AgCuCl2 in P-4m2
functional: PBE0
theoretical smallest valence-to-conduction band gap at the same k-point: 2.098 eV

BiSb3Se4Te2 in Pm, +2.4% biaxial strain in the (001) plane
functional: PBE+D3
atomic volume: 30 Å³ per atom

gallium(II) sulfide, two-dimensional (2D) nanosheet, on the lattice of GaSe
functional: rSCAN
conduction band minimum below the vacuum level: 4.5 eV

SrPt2 in Fd-3m
functional: PET-MAD-S 1.6 (machine-learned potential)
isotropic aggregate V_P: 3.937 km/s
aggregate shear-wave velocity V_S: 2.196 km/s
Debye temperature derived from elastic moduli: 268.4 K

TiVO4 in I-4m2
functional: PET-OMat-S (machine-learned potential)
atomic volume: 12 Å³ per atom

SnZn3Pt3Sb in Pmm2, +1.5% biaxial strain in the (100) plane, other dimensions held
functional: DFT (LDA)
theoretical band gap: 0.0 eV

NbTaO4 in Cmmm
functional: DFT (r2SCAN)
unit cell dimension a: 6.990 Å
lattice parameter b: 6.999 Å
unit-cell parameter c: 2.892 Å
volumetric mass density: 7.929 g/cm3
mean distance to the closest neighbouring atom: 2.012 Å
shortest Nb–neighbor distance in the first coordination shell: 2.030 Å

InCuO in Aem2, -1.5% uniaxial strain along [100]
functional: DFT (LDA)
DOS within ~0.4 eV of E_F: 0.183 states/eV per atom

Ta2S5 in C2/m
functional: DFT (r2SCAN)
atomic volume: 30 Å³ per atom

GeSiO4 in Cmmm, +3% biaxial strain in the (001) plane
functional: PBE+D3
theoretical band gap: 2.2 eV

InGa3Se3S in P3m1, at 3 GPa
functional: HSE06@PBE
theoretical band gap: 1.4 eV

Ga2InPAs2 in P3m1, +3% uniaxial strain along [11-20]
functional: GFN1-xTB (tight binding)
atomic volume: 24 Å³ per atom

MoNbN2 in P-3m1
functional: DFT (r2SCAN)
atomic volume: 10 Å³ per atom

Mn2MoSi in Fm-3m
functional: DFT (LDA)
DOS within ~0.2 eV of E_F: 0.487 states/eV per atom
mean carrier speed at the Fermi energy: 2.340 10⁵ m/s

hexagonal cadmium telluride
functional: DFT (LDA)
hole conductivity effective mass (directional harmonic mean): 0.157 m_e
G_VRH: 15.37 GPa
polycrystalline Young's modulus (Hill): 41.55 GPa
C11: 68.24 GPa
C12: 38.62 GPa
experimental value: CdTe (F-43m): shear modulus 14.2 GPa; CdTe (zincblende, F-43m): hole mass 0.63 m_e (300 K), Young's modulus 37 GPa

NbPbO3 in Pm-3m
functional: PET-OMat-S (machine-learned potential)
isotropic aggregate V_P: 5.552 km/s
aggregate shear-wave velocity V_S: 2.697 km/s
Debye temperature derived from elastic moduli: 375.5 K

AlYN2 in R-3m
functional: DFT (PBEsol)
atomic volume: 11 Å³ per atom

SrLi4Se2Cl2 in P4/mmm
functional: DFT (PBEsol)
formation energy per atom: -1.5 eV per atom

AlGa3N3Sb in P3m1
functional: DFT (PBEsol)
DOS within ~0.2 eV of E_F: 0.155 states/eV per atom

GeSi5C6 in P3m1
functional: DFT (LDA)
hole conductivity effective mass (directional harmonic mean): 0.609 m_e

cubic perovskite lithium niobate
functional: DFT (LDA)
atomic volume: 12 Å³ per atom
experimental value: LiNbO3 (R3c): volume 10.62 Å³/atom (293 K, diffraction)

argutite (germania)
functional: r2SCAN+D3(BJ)
theoretical smallest valence-to-conduction band gap at the same k-point: 1.774 eV
experimental value: band gap 4.68 eV (rutile)

ZnHgTe2 in R3m
functional: DFT (PBE)
formation energy per atom: -0.3 eV per atom

HfZnCu2Se4 in I-42m
functional: PET-MAD-S 1.6 (machine-learned potential)
incompressibility: 66 GPa

FeZn2O6, two-dimensional (2D) nanosheet
functional: DFT (PBE)
magnetization M: 0.0 μB per atom

GaInNAs in P3m1, -1.2% uniaxial strain along [11-20]
functional: DFT (PBEsol)
strain averaged over the two transverse directions: 0.380 %

Ti3HfO8 in Cmmm, -3% biaxial strain in the (100) plane
functional: SevenNet-l3i5+D3(BJ) (machine-learned potential)
atomic volume: 11 Å³ per atom

wurtzite indium nitride in P6_3mc
functional: PET-OMAD-S (machine-learned potential)
remark: without LO-TO splitting
highest-frequency Γ mode without LO–TO splitting: 554 cm-1
experimental value: InN (F-43m): highest zone-centre phonon 457 cm⁻¹ (film, Raman scattering)

NiPdGeSi in P4mm
functional: DFT (PBEsol)
lowest zone-centre optic mode frequency (negative when imaginary): 137.5 cm-1

Ti11MgSi8 in P4/m, +1.6% biaxial strain in the (001) plane, other dimensions held
functional: DFT (PBEsol)
DOS within ~0.4 eV of E_F: 0.768 states/eV per atom

cubic Laves phase dysprosium dialuminide
functional: DFT (PBE)
remark: not the ground state
magnetization M: 1.6 μB per atom
experimental value: saturation moment per atom 3.043 μB (powder, 4.2 K, vibrating-sample magnetometry)

alpha-tungsten(VI) oxide in P4/nmm
functional: PET-OMAD-S (machine-learned potential)
atomic volume: 14 Å³ per atom
experimental value: volume 13.83 Å³/atom (diffraction)